First-principles data

At the PET-OMat-S (machine-learned potential) level, tetragonal ordered Nb$_{0.8}$Ta$_{0.2}$C in I4/m, tetragonal shows an average volume per atom of 11.4 Å³/atom.

At the DFT (r2SCAN) level, hexagonal K$_{6}$AsBi in P-6m2, hexagonal ((10-10)-plane biaxial strain: -0.5%) shows an average volume per atom of 41.0 Å³/atom.

According to MACE-MPA-0 (machine-learned potential), HfNb5WN7 in I4mm has an average volume per atom of 11.1 Å³/atom.

At the DFT (r2SCAN) level, cubic Pd$_{7}$Cd in Fm-3m, cubic ((110)-plane biaxial strain: -2.4%) shows an average volume per atom of 15.1 Å³/atom.

According to rev-vdW-DF2, ZrTi2SnS8 in P2 has an average volume per atom of 20.9 Å³/atom.

Experimentally, Nd2NiO4 (I4/mmm) has a volume of 12.96 Å³/atom (diffraction). According to DFT (r2SCAN), tetragonal Nd$_{2}$NiO$_{4}$ in I4/mmm, tetragonal has an average volume per atom of 12.9 Å³/atom.

Measurements on C18H15BrF3NO (P1) find a volume of 10.73 Å³/atom (233 K, diffraction). According to rVV10, triclinic C$_{18}$H$_{15}$BrF$_{3}$NO in P1, triclinic (remark: doubtful: the cell isn't fully relaxed) has an average volume per atom of 10.2 Å³/atom.

At the DFT (LDA) level, tetragonal In$_{2}$CaF$_{4}$ in I4/mmm, tetragonal shows an average volume per atom of 15.6 Å³/atom.

At the rev-vdW-DF2 level, monoclinic Ba$_{2}$BiSb$_{3}$S$_{8}$ in Cm, monoclinic shows an average volume per atom of 27.5 Å³/atom.

At the r2SCAN+D3(BJ) level, rhombohedral Te$_{2}$As$_{2}$Se in R-3m, rhombohedral shows an average volume per atom of 26.5 Å³/atom.

At the PET-OMat-S (machine-learned potential) level, VPd5As in P4/mmm shows an average volume per atom of 15.8 Å³/atom.

At the vdW-DF3-opt2 level, rhombohedral HfTiFe$_{3}$P$_{2}$ in R3m, rhombohedral shows an average volume per atom of 12.6 Å³/atom.

According to DFT (r2SCAN), monoclinic NbMo$_{2}$Pt$_{2}$Al$_{6}$ in Cm, monoclinic has an average volume per atom of 15.4 Å³/atom.

According to PET-OMat-S (machine-learned potential), tetragonal MgAu$_{2}$SiS$_{4}$ in I-42m, tetragonal has an average volume per atom of 21.7 Å³/atom.

At the SG4 level, trigonal Pb$_{5}$SnSe$_{6}$ in P-3m1, trigonal shows an average volume per atom of 27.8 Å³/atom.

According to PET-OMAD-S (machine-learned potential), tetragonal Zr$_{4}$TaN$_{4}$ in I4/m, tetragonal has an average volume per atom of 12.7 Å³/atom.

At the hybrid DFT (HSE06) level, monoclinic Zn$_{2}$Cd$_{4}$Se$_{3}$Te$_{3}$ in Cm, monoclinic shows an average volume per atom of 29.9 Å³/atom.

Experimentally, unstrained Bi4Se3 (R-3m) has a volume of 30.08 Å³/atom (diffraction). At the rVV10 level, laitakarite (Bi$_{4}$Se$_{3}$) in R-3m, rhombohedral (uniaxial strain ∥ [0001]: -2.4%) shows an average volume per atom of 31.6 Å³/atom.

As measured, CaTiO3 (I4/mcm) has a volume of 11.76 Å³/atom (298 K, diffraction). According to DFT-PBEsol, tetragonal CaTiO$_{3}$ perovskite has an average volume per atom of 11.1 Å³/atom.

At the DFT-PBEsol level, tetragonal TaRh$_{2}$Al in P4/mmm, tetragonal (uniaxial strain ∥ [110]: -3%) shows an average volume per atom of 14.1 Å³/atom.

At the r2SCAN+SOC level, orthorhombic NbMoPtAl$_{5}$ in Pmm2, orthorhombic shows an average volume per atom of 15.3 Å³/atom.

According to MS-B86bl, tetragonal Sr$_{6}$CTeCl$_{6}$ in P4/mmm, tetragonal has an average volume per atom of 33.2 Å³/atom.

According to rev-vdW-DF2, tetragonal GeSc$_{2}$Te$_{4}$ in I-4m2, tetragonal has an average volume per atom of 28.8 Å³/atom.

At the DFT-PBEsol level, tetragonal CrNi$_{2}$Al$_{3}$ in P4/mmm, tetragonal ((001)-plane biaxial strain: +1%) (remark: not the ground state) shows an average volume per atom of 12.3 Å³/atom.